Computed values

We ran r²SCAN+D3 on Si2ON2 (Cmc2_1) and found that its G (polycrystalline average) is 101 GPa, its isotropic modulus of elasticity E is 240 GPa, its Poisson's ratio (polycrystalline average) is 0.184, its second-order elastic constant C11 is 312 GPa, its second-order elastic constant C12 is 67.6 GPa and its second-order elastic constant C13 is 45.1 GPa. As measured, Si2ON2 (Cmc21) has a shear modulus of 92 GPa (ceramic, hot-pressed), a Young's modulus of 220 GPa (ceramic, hot-pressed) and a Poisson's ratio of 0.2 (polycrystal, 100% dense, ultrasonic pulse-echo overlap and resonance).
We ran DFT-PBE on rocksalt SrTe (Fm-3m) and found that its G (polycrystalline average) is 20.3 GPa, its isotropic modulus of elasticity E is 50.4 GPa, its Poisson's ratio (polycrystalline average) is 0.241, its second-order elastic constant C11 is 75.2 GPa, its second-order elastic constant C12 is 11.1 GPa and its second-order elastic constant C13 is 11.1 GPa.
When alpha-BiB3O6 (C2) is calculated with DFT (r2SCAN), the G (polycrystalline average) is 31.8 GPa, the isotropic modulus of elasticity E is 79.1 GPa, the Poisson's ratio (polycrystalline average) is 0.245, the second-order elastic constant C11 is 215 GPa, the second-order elastic constant C12 is 67.3 GPa and the second-order elastic constant C13 is 66.3 GPa.
We ran r²SCAN+D3 on ScF3 (Pm-3m) and found that its G (polycrystalline average) is 44.1 GPa, its isotropic modulus of elasticity E is 115 GPa, its Poisson's ratio (polycrystalline average) is 0.307, its second-order elastic constant C11 is 262 GPa, its second-order elastic constant C12 is 18.6 GPa and its second-order elastic constant C13 is 18.6 GPa.
When half-Heusler GdPdBi is calculated with r²SCANh, the G (polycrystalline average) is 42.6 GPa, the isotropic modulus of elasticity E is 110 GPa, the Poisson's ratio (polycrystalline average) is 0.288, the second-order elastic constant C11 is 142 GPa, the second-order elastic constant C12 is 58.6 GPa and the second-order elastic constant C13 is 58.6 GPa. When it is measured, the Young's modulus is 102 GPa (half-Heusler, polycrystal, PEM).
We ran r²SCANh on hcp Zr and found that its G (polycrystalline average) is 48.6 GPa, its isotropic modulus of elasticity E is 125 GPa, its Poisson's ratio (polycrystalline average) is 0.287, its second-order elastic constant C11 is 165 GPa, its second-order elastic constant C12 is 63.2 GPa and its second-order elastic constant C13 is 62.0 GPa. As measured, it has a shear modulus of 35.8 GPa (polycrystal), a Young's modulus of 94.5 GPa (hcp, average), a Poisson's ratio of 0.35 (298 K, grade 702, commercial purity), a C11 of 143.4 GPa (single crystal, ultrasonic), a C12 of 73.04 GPa (α (hcp), single crystal, 298 K, adiabatic) and a C13 of 65.3 GPa (single crystal, 298 K).
When cubic BaZrO3 (Pm-3m) is calculated with DFT (r2SCAN), the G (polycrystalline average) is 100 GPa, the second-order elastic constant C11 is 318 GPa, the second-order elastic constant C12 is 85.5 GPa, the second-order elastic constant C13 is 85.5 GPa and the second-order elastic constant C33 is 318 GPa. In experiments on it, the shear modulus is 103 GPa (cubic perovskite).
We ran DFT (r2SCAN) on cubic KMnF3 and found that its G (polycrystalline average) is 30.9 GPa, its isotropic modulus of elasticity E is 80.8 GPa, its Poisson's ratio (polycrystalline average) is 0.307, its second-order elastic constant C11 is 126 GPa, its second-order elastic constant C12 is 41.6 GPa and its second-order elastic constant C13 is 41.6 GPa. Measurements on it find a shear modulus of 30.96 GPa (cubic perovskite, 298 K, Hill average of single-crystal elastic constants, ultrasonic pulse), a Poisson's ratio of 0.294 (cubic perovskite, 298 K, Hill average of single-crystal elastic constants, ultrasonic pulse), a C11 of 114.6 GPa (cubic, single crystal, Brillouin scattering) and a C12 of 39.7 GPa (perovskite, 293 K, sound velocity).
When Mg7Si4O14(OH)2 (C2) is calculated with rVV10, the G (polycrystalline average) is 87.1 GPa, the isotropic modulus of elasticity E is 215 GPa and the Poisson's ratio (polycrystalline average) is 0.236.
When BaSO4 (Pnma) is calculated with r²SCAN0, the G (polycrystalline average) is 21.2 GPa, the isotropic modulus of elasticity E is 56.8 GPa, the Poisson's ratio (polycrystalline average) is 0.342, the second-order elastic constant C11 is 99.7 GPa, the second-order elastic constant C12 is 53.2 GPa and the second-order elastic constant C13 is 35.8 GPa. When it is measured, the shear modulus is 23.8 GPa (barite), the Young's modulus is 57.8 GPa (barite, polycrystal, natural massive barite) and the Poisson's ratio is 0.31 (barite, isotropic polycrystal average).
When NaCl-type BaSe is calculated with r²SCANh, the G (polycrystalline average) is 23.2 GPa, the isotropic modulus of elasticity E is 58.1 GPa, the Poisson's ratio (polycrystalline average) is 0.252, the second-order elastic constant C11 is 88.9 GPa, the second-order elastic constant C12 is 14.2 GPa and the second-order elastic constant C13 is 14.2 GPa.
We ran RPBE on 211 MAX phase Ta2AlC and found that its G (polycrystalline average) is 120 GPa, its isotropic modulus of elasticity E is 297 GPa, its Poisson's ratio (polycrystalline average) is 0.236, its second-order elastic constant C11 is 330 GPa, its second-order elastic constant C12 is 112 GPa and its second-order elastic constant C13 is 122 GPa. In the lab, Ta2AlC (P63/mmc) shows a shear modulus of 121 GPa (polycrystal, experiment), a Young's modulus of 292 GPa (211 MAX phase) and a Poisson's ratio of 0.2 (211 MAX phase).
When 2H-MoSe2 is calculated with PBE0, the G (polycrystalline average) is 19.2 GPa, the isotropic modulus of elasticity E is 46.2 GPa, the Poisson's ratio (polycrystalline average) is 0.204, the second-order elastic constant C11 is 175 GPa, the second-order elastic constant C12 is 40.7 GPa and the second-order elastic constant C13 is 1.2 GPa. Experiment gives MoSe2 (P63/mmc) a C11 of 191 GPa (single crystal, micro-Brillouin light scattering) and a C12 of 49 GPa (single crystal, micro-Brillouin light scattering).
When zircon-type GdVO4 is calculated with PBE+D3, the G (polycrystalline average) is 45.3 GPa, the isotropic modulus of elasticity E is 122 GPa, the Poisson's ratio (polycrystalline average) is 0.341, the second-order elastic constant C11 is 231 GPa, the second-order elastic constant C12 is 44.4 GPa and the second-order elastic constant C13 is 81.4 GPa.
When Al is calculated with DFT (r2SCAN), the G (polycrystalline average) is 44.1 GPa, the isotropic modulus of elasticity E is 115 GPa, the Poisson's ratio (polycrystalline average) is 0.297, the second-order elastic constant C11 is 146 GPa, the second-order elastic constant C12 is 68.5 GPa and the second-order elastic constant C13 is 68.5 GPa. Experimentally, Al (Fm-3m) has a shear modulus of 27 GPa (99.5% pure), a Young's modulus of 70 GPa (bulk), a Poisson's ratio of 0.33 (cast), a C11 of 107 GPa (cubic, single crystal, 298 K) and a C12 of 60.4 GPa (at room temperature, on a single crystal).
When geikielite (MgTiO3) (R-3) is calculated with HSEsol, the G (polycrystalline average) is 99.3 GPa, the isotropic modulus of elasticity E is 254 GPa, the Poisson's ratio (polycrystalline average) is 0.277, the second-order elastic constant C11 is 365 GPa, the second-order elastic constant C12 is 157 GPa and the second-order elastic constant C13 is 97.0 GPa.